Calculated properties

According to GFN1-xTB (tight binding), cubic Pt7Zn (Fm-3m) (remark: without LO-TO splitting) has a highest optical phonon frequency at Γ of 168 1/cm.

According to PET-OMat-S (machine-learned potential), orthorhombic Ca2PtAu (Amm2) (remark: without LO-TO splitting) has a highest optical phonon frequency at Γ of 203 1/cm.

At the DFT-HSE06 level, tetragonal V2In (I4/mmm) (-3% isotropic strain within the (001) plane) (remark: without LO-TO splitting) shows a highest optical phonon frequency at Γ of 339 1/cm.

According to MACE-MPA-0 (machine-learned potential), Si5C (P3m1) (-0.8% biaxial strain in the (0001) plane) (remark: without LO-TO splitting) has a highest optical phonon frequency at Γ of 641 1/cm.

According to DFT-PBEsol, IrCuZn4Si2 (P-6m2) (remark: without LO-TO splitting) has a highest optical phonon frequency at Γ of 392 1/cm.

According to DFT-r2SCAN, trigonal CsPdO6Cl (P312) (remark: without LO-TO splitting) has a highest optical phonon frequency at Γ of 733 1/cm.

At the MACE-MPA-0 (machine-learned potential) level, tetragonal CaPtCN (P4/nmm) (remark: without LO-TO splitting) shows a highest optical phonon frequency at Γ of 1456 1/cm.

According to DFT-PBEsol, Tl2PtIBr5 (I4mm) (remark: without LO-TO splitting) has a highest optical phonon frequency at Γ of 237 1/cm.

According to DFT-PBEsol, tetragonal V2Mn3 (I4/mmm) (remark: without LO-TO splitting) has a highest optical phonon frequency at Γ of 331 1/cm.

At the rev-vdW-DF2 level, NbAuAl (P-6m2) (remark: without LO-TO splitting) shows a highest optical phonon frequency at Γ of 338 1/cm.

In the lab, unstrained FeSi (cubic, P213) shows a highest zone-centre phonon of 466 cm⁻¹ (single crystal, 20 K, infrared reflectivity with Kramers-Kronig analysis). At the DFT-PBEsol level, epsilon-FeSi (P2_13) (+1% isotropic strain within the (001) plane) (remark: without LO-TO splitting) shows a highest optical phonon frequency at Γ of 475 1/cm.

At the BEEF-vdW level, cubic Ca3PbO5 (P-43m) (remark: without LO-TO splitting) shows a highest optical phonon frequency at Γ of 534 1/cm.

Experiment gives K2WO4 (C2/m) a highest zone-centre phonon of 927 cm⁻¹ (powder, Raman spectroscopy). At the PET-MAD-S 1.6 (machine-learned potential) level, K2WO4 (Fd-3m) (remark: without LO-TO splitting) shows a highest optical phonon frequency at Γ of 915 1/cm.

According to DFT-PBEsol, orthorhombic Ir2Pt (Immm) (remark: without LO-TO splitting) has a highest optical phonon frequency at Γ of 170 1/cm.

According to DFT-PBEsol, cubic AgPtCu4 (F-43m) (remark: without LO-TO splitting) has a highest optical phonon frequency at Γ of 369 1/cm.

According to PET-OMAD-S (machine-learned potential), hexagonal Ti4AuSnC2 (P-6m2) (remark: without LO-TO splitting) has a highest optical phonon frequency at Γ of 631 1/cm.

According to DFT-PBEsol, tetragonal Ca2BeN2 (I4/mmm) (cell parameters taken from Sr2BeN2) (remark: without LO-TO splitting) has a highest optical phonon frequency at Γ of 1080 1/cm.

At the DFT-HSE06 level, rhombohedral Sc2PbZrO6 (R3) (remark: without LO-TO splitting) shows a highest optical phonon frequency at Γ of 672 1/cm.

At the DFT-PBEsol level, tetragonal Fr2AsOCl4F (I4mm) (ε = -2.4% along [001], all other strain components zero) (remark: without LO-TO splitting) shows a highest optical phonon frequency at Γ of 834 1/cm.

According to rVV10, 1T-NbSe2 (remark: without LO-TO splitting) has a highest optical phonon frequency at Γ of 289 1/cm.

According to MACE-MPA-0 (machine-learned potential), orthorhombic Sc2ZrN3 (Immm) (remark: without LO-TO splitting) has a highest optical phonon frequency at Γ of 534 1/cm.

At the rVV10 level, triclinic AgAuN4Te2 (P-1) (+1.5% [010] uniaxial strain) (remark: without LO-TO splitting) shows a highest optical phonon frequency at Γ of 2293 1/cm.

According to PET-MAD-S 1.6+D3(BJ) (machine-learned potential), InGaAlN3 (P3m1) (remark: without LO-TO splitting) has a highest optical phonon frequency at Γ of 773 1/cm.

According to SevenNet-0 (machine-learned potential), cubic Ta6PtSn (Pm-3) (remark: without LO-TO splitting) has a highest optical phonon frequency at Γ of 175 1/cm.